First-principles data

Compound & Symmetry & System & Theory & Remark & Theoretical bandgap energy [eV] & observed \\
\hline
tetragonal Pt₂Si & - & at 5 GPa & optB88-vdW & - & 0.00 & - \\
MgCdSe₂ & P3m1, no. 156 & - & HSE06@PBE & - & 2.25 & - \\
In₂AlP₃ & I4̄m2, no. 119 & - & PBE0@PBE & - & 2.80 & - \\
Mg₃Sb₂ & P3̄m1, no. 164 & -1% uniaxial strain along [11-20] & DFT (PBEsol) & doubtful: the gap is so narrow that the bands may be crossed or inverted & 0.07 & unstrained Mg3Sb2 (α, P-3m1): band gap 0.82 eV (298 K) \\
SrCd₂As₂ & P3̄m1, no. 164 & - & HSE06@PBE & - & 0.91 & - \\
zinc-blende GaAs & F4̄3m, no. 216 & - & DFT (PBEsol) & - & 0.43 & band gap 1.42 eV (300 K) \\
LiF & Fm3̄m, no. 225 & at 15 GPa & GW (G0W0@PBE) & - & 15.20 & LiF (Fm-3m) at ambient pressure: band gap 13.6 eV (direct, at zone centre) \\
InGaN₂ & P4̄m2, no. 115 & +1% biaxial strain in the (110) plane & HSE06@PBE & - & 1.24 & In0.5Ga0.5N (alloy, wurtzite, P63mc): band gap 1.75 eV (film, 295 K, optical absorption) \\
cubic Mg₂Sn & - & at 3 GPa & DFT (PBEsol) & - & 0.00 & Mg2Sn (Fm-3m) at ambient pressure: band gap 0.36 eV (indirect) \\
wurtzite GaN & P63mc & - & r2SCAN+D3(BJ) & - & 2.52 & band gap 3.5 eV (wurtzite) \\
YNiSb & F-43m & - & DFT (PBEsol) & - & 0.29 & - \\
CdZnTe₂ & P4̄m2, no. 115 & - & DFT (LDA) & - & 0.90 & - \\
TiSnS4 & I-4 & - & AM05 & - & 0.84 & - \\
zircon-type YAsO4 & I41/amd & - & HSE06@PBE & - & 5.84 & - \\
FeAs₂ & Pnnm, no. 58 & - & GW (G0W0@PBEsol) & - & 0.45 & band gap 0.2 eV (marcasite, single crystal, electrical resistivity) \\
Cs₂AgSbCl₆ double perovskite & - & - & PBE0@PBE & - & 2.98 & - \\
Li4ClF3 & Pm-3m & - & HSE06@PBE & - & 9.30 & - \\
MgO & Fm-3m & - & GW (G0W0@PBE) & - & 7.26 & band gap 7.77 eV \\
Cd2MgS3 & I-4m2 & - & r2SCAN+rVV10 & - & 2.21 & - \\
Li2O & Fm-3m & -3% biaxial strain in the (001) plane, other dimensions held & GW (G0W0@PBEsol) & - & 7.49 & unstrained Li2O (Fm-3m): band gap 8.0 eV \\
AlB2N2P & P3m1 & +0.75% biaxial strain in the (0001) plane & PBE0 & - & 1.69 & - \\
AlBN₂ & P3m1, no. 156 & +2.4% biaxial strain in the (10-10) plane, other dimensions held & hybrid DFT (HSE06) & - & 5.24 & - \\
HfSiC₂ & R3m, no. 160 & +1% biaxial strain in the (0001) plane & HSE06@PBE & - & 2.09 & - \\
K₂PdC₂ & P3̄m1, no. 164 & +1.5% uniaxial strain along [0001] & HSE06@PBE & - & 2.43 & K2PdC2 (P-3m1): optical gap 2.55 eV (at the absorption edge's inflection point, at an unstated temperature, by diffuse reflectance, on a powder) \\